crystal	space group	case	observed	functional	remark	result
Ca₂PtZn	Amm2	-	-	DFT-LDA	-	D(E) averaged from about 0.2 eV below to about 0.2 eV above EF 0.565 states/eV per atom; Fermi velocity averaged over the Fermi surface 4.825 10⁵ m/s
ReFe3	P63/mmc	(0001) surface, 4.0 Å film	-	DFT (PBEsol)	doubtful	electron work function 5.14 eV
BaAg₅	P6/mmm	Zn substituting for Ag (Zn_Ag) (6-fold site), under -0.8% of biaxial strain in the (0001) plane, 10% Zn	-	DFT (PBEsol)	-	D(E) averaged from about 0.4 eV below to about 0.4 eV above EF 0.445 states/eV per atom
Si4CGe3	Cm	neutral Si vacancy (site 1 of 4), 32-atom cell, from the pure elements	-	DFT-LDA	doubtful: it relaxed to a cell whose proportions differ from the given one's by over 8%	formation energy E_f 1.30 eV
Ti2HfCN2	P-3m1	Zr substituting for Hf, 1 in 4	-	DFT (PBEsol)	-	D(E) averaged from about 0.4 eV below to about 0.4 eV above EF 0.328 states/eV per atom
Co₃Ni₂	C2/m	-	-	MEAM (force field)	-	volume 11.0 Å³/atom
tetragonal SiS2	I-42d	neutral Si-on-S antisite, 24-atom cell	-	HSE06@PBE	-	calculated gap between the highest occupied and lowest unoccupied levels 1.373 eV
WSTe	P6₃mc	atomically thin sheet, 1 layer	-	WC	-	calculated band gap 1.25 eV
NaBiTiSnO₆	R3	-	-	DFT (PBEsol)	-	incompressibility 142 GPa
Si₄Sn₃Ge	Pm	-	-	DFT (PBEsol)	-	volume 26.3 Å³/atom
Ru₅Pt	Pmmn	(010) slab, 19.3 Å film	-	r2SCAN meta-GGA	-	specific surface energy 3.14 J/m^2
alpha-ThSi2-type LaSi₂	-	neutral interstitial Si (Siᵢ), 30-atom cell	-	r2SCAN meta-GGA	-	maximum host-atom displacement 0.466 Å
Mg₂BeCd₂Te₅	R3m	(11-20) slab, 6.8 Å film	-	DFT (PBE)	-	specific surface energy 0.23 J/m^2
GeSiCSn	R3m	neutral Sn vacancy, 28-atom cell, from the pure elements	-	DFT (PBE)	-	formation energy E_f 3.36 eV
α-Zr	P63/mmc	Hf substituting for Zr, 1 in 36	-	AM05	-	D(E) averaged from about 0.4 eV below to about 0.4 eV above EF 1.048 states/eV per atom
BiSbSeTe₂	R3m	atomically thin sheet, 1 layer	-	PBEsol+D3	doubtful	electron affinity (EA) 4.52 eV
LuN	Fm-3m	-	volume = 13.53 Å³/atom (diffraction)	PET-MAD-S 1.6 (machine-learned potential)	-	volume 13.1 Å³/atom
L10 PdPt	-	neutral interstitial O atom (Oᵢ), 32-atom cell, Pt-rich	-	DFT (PBE)	doubtful: it includes the strain energy of another functional's geometry	formation energy E_f 1.64 eV
Sr₂TiSnO₆	I4/m	(100) slab, 11.3 Å film	-	r2SCAN meta-GGA	-	specific surface energy 1.26 J/m^2
SiGe	R3m	Al substituting for Si (next to 1 Ge and 3 Si), under +0.5% of biaxial strain in the (0001) plane ({111} on the underlying cubic axes), 1 in 16	-	DFT (PBEsol)	-	lattice parameter a 7.875 Å; lattice parameter c 9.617 Å; mean dopant-site bond length (CN = 4) 2.438 Å; volumetric strain based on volume per atom 0.340 %
ZnIn₂	I4/mcm	(101) slab, 8.6 Å film	-	DFT (PBE)	-	mean nearest-neighbour (NN) spacing 2.878 Å; slab thickness between the outermost nuclei 7.381 Å; shortest nearest-neighbor distance 2.786 Å
ZnCr₂S₄	I4₁/amd	P substituting for S (P_S), 1 in 16	-	DFT (PBE)	doubtful: the moment doesn't fit the electron count, so bands are partly filled on this k-mesh	total spin moment per cell 22.89 μ_B; max. atomic spin moment ms 2.678 μ_B
IrRhZnGe	F-43m	(110) slab, 8.6 Å film	-	AM05	-	electron work function 4.95 eV
RuPd₂NiGe₂	P-4m2	(001) slab, 19.5 Å film	-	DFT (PBE)	-	specific surface energy 1.16 J/m^2
SnSiO₄	C2	(100) slab, 5.0 Å film	-	HSEsol	doubtful: the k-points may have missed a band edge, or a crossing of bands	calculated band gap 0.29 eV
Ni₃In₂Bi₂	C2/m	(001) slab, 15.4 Å film	-	vdW-DF-C09	-	specific surface energy 1.13 J/m^2
theta-Al₂O₃	-	-	Al2O3 (sapphire, R-3c): band gap = 9.0 eV	PBE+rVV10L	-	calculated minimum direct band gap 4.846 eV
CSi3	R3m	neutral Si vacancy (next to 3 C), 28-atom cell	-	GFN1-xTB (tight binding)	doubtful: it relaxed to a cell whose proportions differ from the given one's by over 8%	D(E) averaged from about 0.4 eV below to about 0.4 eV above EF 0.114 states/eV per atom
K₂AgAuO₄	P-1	-	-	DFT (PBEsol)	doubtful: the cell and its end members may not have kept one structure	formation energy referenced to the P21/c phases of KAgO₂ and KAuO₂ -2.892 meV/atom
FePCl	Pmn2₁	S substituting for Cl (S_Cl), 25% S	-	TPSS	-	total spin moment per cell 1 μ_B; max. atomic spin moment ms 0.627 μ_B
Cd₂HgS₂Se	P3m1	-	-	WC	doubtful: the gap is so narrow that the bands may be crossed or inverted	calculated band gap 0.05 eV
Al₃N₂P	P3m1	-	-	AM05	-	D(E) averaged from about 0.4 eV below to about 0.4 eV above EF 0.129 states/eV per atom; arithmetic mean of the Voigt and Reuss shear moduli 58.32 GPa; polycrystalline Young's modulus (Hill) 151.2 GPa; C11 197.6 GPa; C12 57.01 GPa; C13 82.96 GPa